* BiPO4 (Cmmm): PBEsol atomic volume 11.6 Å^3/atom; vs experiment: BiPO4 (P21/m): volume 13.44 Å³/atom (diffraction)
* BiGa4AlN6 (P3m1): PBE atomic volume 12.9 Å^3/atom
* monoclinic Sn₂GeSi₅ (#6), biaxially strained by +3% in the (100) plane: GFN1-xTB (tight binding) atomic volume 25.2 Å^3/atom
* tetragonal SrSnP (#129): SevenNet-l3i5 (machine-learned potential) atomic volume 29.1 Å^3/atom
* Fe2RuPd (Pmmm): PBE atomic volume 13.2 Å^3/atom
* tetragonal TaWC₂ (#123): PBE atomic volume 10.9 Å^3/atom
* Cu2Co3Ni3 (P-4m2): EAM (force field) atomic volume 11.2 Å^3/atom
* zircon thorium germanate: r2SCAN atomic volume 14.4 Å^3/atom; vs experiment: volume 14.24 Å³/atom (diffraction)
* orthorhombic In₂Al₃P₅ (#44): PBEsol atomic volume 22.3 Å^3/atom
* Zn6S5Se (P3m1), -0.75% biaxial strain in the (0001) plane: PBEsol atomic volume 19.5 Å^3/atom
* tetragonal YSc₂AlN₄ (#119): PBEsol atomic volume 11.5 Å^3/atom
* tetragonal Sr₂ZrRuO₆ (#87), +0.8% [001] uniaxial strain: MACE-MPA-0 (machine-learned potential) atomic volume 13.5 Å^3/atom
* rhombohedral Pb₅SSe₂Te₂ (#160), biaxially strained by +1.2% in the (0001) plane: PET-OMat-S (machine-learned potential) atomic volume 31.8 Å^3/atom
* monoclinic Si₅GeN₈ (#6): r2SCAN atomic volume 10.7 Å^3/atom
* Ga7AlN8 (P-4m2): MACE-MPA-0 (machine-learned potential) atomic volume 11.6 Å^3/atom
* hexagonal Nb₅Si₃ (pentaniobium trisilicide) (#193), 8 GPa: PBE atomic volume 15.7 Å^3/atom; vs experiment: Nb5Si3 (I4/mcm) at ambient pressure: volume 16.03 Å³/atom (diffraction)
* CuSn3O4 (P4mm): PBE+D3(BJ) atomic volume 16.4 Å^3/atom
* monoclinic W₄S₇Se (#6), biaxially strained by -0.8% in the (001) plane: PBE+D3(BJ) atomic volume 17.5 Å^3/atom
* orthorhombic CaScMnO₄ (#19): PBE+U atomic volume 13.6 Å^3/atom
* rhombohedral YSc₄N₅ (#166): r2SCAN atomic volume 12.0 Å^3/atom
* rhombohedral CrNi₃ (#166), biaxially strained by -3.6% in the (0001) plane: PBE atomic volume 10.5 Å^3/atom
* monoclinic AgCuCr₂Se₄ (#8), biaxially strained by +1% in the (001) plane: LDA atomic volume 18.9 Å^3/atom
* rhombohedral IrCu (#166): r²SCAN+D3(BJ) atomic volume 12.9 Å^3/atom
* orthorhombic GeZr₂SiO₈ (#65), ordering with Cmm2 symmetry, 80% of pairs unlike: rigid-ion Morse (force field) atomic volume 10.8 Å^3/atom
* CsPbI₂Br perovskite (#123): r2SCAN atomic volume 48.0 Å^3/atom; vs experiment: CsPbI2Br (P21/m): volume 48.16 Å³/atom (295 K, diffraction)
* rhombohedral Mg₄MnO₅ (#166), -1.6% [0001] uniaxial strain: PBE atomic volume 9.8 Å^3/atom
* alpha-PbO2-type tin dioxide (#60): PET-OMat-S (machine-learned potential) atomic volume 12.4 Å^3/atom; vs experiment: SnO2 (P42/mnm): volume 11.97 Å³/atom (diffraction)
* trigonal CdZn₃O₄ (#156): r2SCAN atomic volume 12.8 Å^3/atom
* Mg2Pb (Fm-3m), -1% uniaxial strain along [110]: EAM (force field) atomic volume 30.6 Å^3/atom; vs experiment: unstrained Mg2Pb (Fm-3m): volume 26.62 Å³/atom (diffraction)
* tetragonal K₂SrH₂Br₂ (#123): PBE+D3 atomic volume 31.8 Å^3/atom
* orthorhombic TiVSi₂ (#71): PBEsol atomic volume 13.4 Å^3/atom
* MnCoPt2 (Pmmm), -3.6% uniaxial strain along [100]: PET-OMat-S (machine-learned potential) atomic volume 12.9 Å^3/atom